DFT results

compound & symmetry & case & experiment & theory & volume [Å^3/atom] \\
\hline
GeSiO4 & I-4 & +2.25% biaxial strain in the (001) plane & - & DFT-PBE & 16.4 \\
Pd$_2$B & I4/mcm & - & Pd2B (Pnnm): volume = 12.47 Å³/atom (diffraction) & DFT-PBE & 12.0 \\
Ta$_3$Ir$_2$Co$_6$Al & Cm & at 12 GPa & - & PET-OMat-S (machine-learned potential) & 12.8 \\
Zr$_3$Al$_3$C$_5$ & P6$_3$/mmc & - & - & DFT-r2SCAN & 12.2 \\